Simulation summary

trigonal Zn2CdO3 [P3m1], (10-10) biaxial strain, ε_∥ = +2.25%, ε_⊥ = 0 / r2SCAN / E_strained − E_unstrained: 11.95 meV/atom / average of the two in-plane principal stresses (tension taken as positive): 6.232 GPa
H4CrNBr3 [P63] / r2SCAN-L / highest spin magnetic moment among all atomic sites: 3.721 μB
tetragonal MgCa2Si2S7 [P-421m] / HSE06 / calculated minimum direct band gap: 4.334 eV / optical transition energy (median): 7.925 eV
NaScAg2Cl6 [R3], at 1.5 GPa / optPBE-vdW (remark: doubtful) / electron effective mass: 2.35 mₑ
beta-krypton difluoride [P42/mnm] / HSE06+D3 / calculated VBM–CBM gap: 5.26 eV
chalcopyrite silver gallium telluride, 2 GPa / PBEsol / calculated VBM–CBM gap: 0.40 eV [measured: AgGaTe2 (chalcopyrite, I-42d) at ambient pressure: band gap 1.31 eV (300 K, direct)]
cubic InBaO3 [Pm-3m] / MACE-MPA-0 (machine-learned potential) / longitudinal wave velocity of the polycrystalline aggregate: 5.049 km s⁻¹ / transverse acoustic velocity v_T in polycrystalline form: 2.609 km s⁻¹ / Debye temperature derived from elastic moduli: 347.5 K
PbFI, nanosheet / PBEsol / calculated minimum direct band gap: 2.710 eV
NdNiO2 [P4/mmm] / PBEsol+U+SOC / D(E) averaged from about 0.2 eV below to about 0.2 eV above E_F: 0.303 states/eV per atom / highest spin magnetic moment among all atomic sites: 2.840 μB
orthorhombic AgPd [Pmmn] / HSE06 / D(E) averaged from about 0.2 eV below to about 0.2 eV above E_F: 0.246 states/eV per atom / mean Fermi speed: 8.896 10⁵ m/s / Voigt–Reuss–Hill shear modulus: 44.65 GPa / Hill-averaged Young's modulus: 119.6 GPa / Voigt-Reuss-Hill Poisson ratio ν_VRH: 0.339 / longitudinal wave velocity of the polycrystalline aggregate: 4.087 km s⁻¹
trigonal Mo2CsScO8 [P-3m1] / GAM / atomic volume: 20.6 Å³ per atom
monoclinic Fe2K6O5 [Cm], +0.8% strain applied along the [001] axis / PBEsol / highest spin magnetic moment among all atomic sites: 3.181 μB / E_strained − E_unstrained: 0.087 meV/atom / axial stress under uniaxial loading (tensile positive): 0.270 GPa
Ba2BiSbO2Te3 [Cm] / r2SCAN / atomic volume: 30.4 Å³ per atom
Ti2RuSi2 [P4/mbm], -0.8% uniaxial strain along [100] / r2SCAN / D(E) averaged from about 0.2 eV below to about 0.2 eV above E_F: 0.538 states/eV per atom / E_strained − E_unstrained: 0.731 meV/atom / axial stress under uniaxial loading (tensile positive): -1.995 GPa
cubic Zn7Pd [Fm-3m] / r2SCAN / atomic volume: 14.0 Å³ per atom
hexagonal SnAuBa [P-6m2] / PBEsol / elastic constant C13: 36.42 GPa / elastic constant C33: 33.35 GPa / elastic constant C44: 25.67 GPa / Voigt-Reuss-Hill Poisson ratio ν_VRH: 0.295 / longitudinal wave velocity of the polycrystalline aggregate: 2.856 km s⁻¹ / transverse acoustic velocity v_T in polycrystalline form: 1.540 km s⁻¹
AgBSe2 [C2/c] / PBEsol / electron effective mass: 0.38 mₑ
cubic barium hexafluorostannate [Fm-3m], -1.6% isotropic strain within the (111) plane / r2SCAN / electron effective mass: 0.73 mₑ
Ca2CoTeO6 [P21/c], spins alternating (001) planes / r2SCAN / highest spin magnetic moment among all atomic sites: 2.668 μB / energy relative to the ferromagnetically initialized state: -3.74 meV per Co atom [measured: Ca2CoTeO6 (P21/c): ordered moment 2.37 μB (for Co, 2.2 K, neutron powder diffraction)]
BaLuP2O8 [P-3m1], at 2 GPa / r2SCAN+SOC / atomic volume: 15.2 Å³ per atom
PdNiSn4 [P4/mmm], +2.25% uniaxial strain along [001] / BLYP / D(E) averaged from about 0.2 eV below to about 0.2 eV above E_F: 0.500 states/eV per atom / E_strained − E_unstrained: 2.808 meV/atom / axial stress under uniaxial loading (tensile positive): 1.486 GPa
ScInB2N4 [P4/mmm] / WC / calculated VBM–CBM gap: 0.00 eV
monoclinic GaAl2InAs2P2 [Cm] / B3LYP / strong-absorption onset (α = 10 μm⁻¹): 3.476 eV / 589 nm reflectivity: 25.88 % / real refractive index (589 nm): 3.071 / k (589 nm): 0.004 / real refractive index (193 nm): 2.200 / k (193 nm): 3.013
h-boron nitride [P63/mmc] / HSE06 / calculated VBM–CBM gap: 4.78 eV [measured: optical gap 5.96 eV (luminescence excitation)]